formula & symmetry & case & observed & functional & remark & average volume per atom [Å³/atom] \\
\hline
HgS & P63mc & - & HgS (F-43m): volume = 25.05 Å³/atom (diffraction) & DFT (PBEsol) & - & 25.5 \\
AgCa$_2$Ge & #123 & - & - & DFT (PBE) & - & 24.6 \\
Mn3Ni3O8 & R-3m & - & - & PBE+U & - & 10.8 \\
NTa & #194 & - & NTa (P6/mmm): volume = 11.28 Å³/atom (diffraction) & DFT (r2SCAN) & - & 10.8 \\
Cd$_2$O$_3$Zn & #187 & - & - & DFT (r2SCAN) & - & 14.3 \\
O$_2$Ti & #15 & - & O2Ti (P42/mnm): volume = 10.39 Å³/atom (diffraction) & PET-OMat-S (machine-learned potential) & - & 17.0 \\
C$_2$Cs$_2$Pt & #164 & - & volume = 28.71 Å³/atom (diffraction) & DFT (PBEsol) & - & 28.2 \\
CoFe$_2$ & #69 & -1% biaxial strain in the (001) plane & - & MEAM (force field) & - & 11.4 \\
Ni6GaSn & P-6m2 & +2.4% biaxial strain in the (0001) plane & - & DFT (LDA) & - & 11.7 \\
GaAlNSb & Pmm2 & - & - & SevenNet-0 (machine-learned potential) & doubtful: it relaxed to a cell whose proportions differ from the given one's by over 8% & 18.9 \\
IrNi$_5$Pt$_2$Si$_8$ & #6 & -2.4% biaxial strain in the (001) plane & - & PET-MAD-S 1.6 (machine-learned potential) & - & 12.6 \\
CaO$_5$PbTeTi$_2$ & #38 & - & - & SevenNet-l3i5 (machine-learned potential) & - & 18.1 \\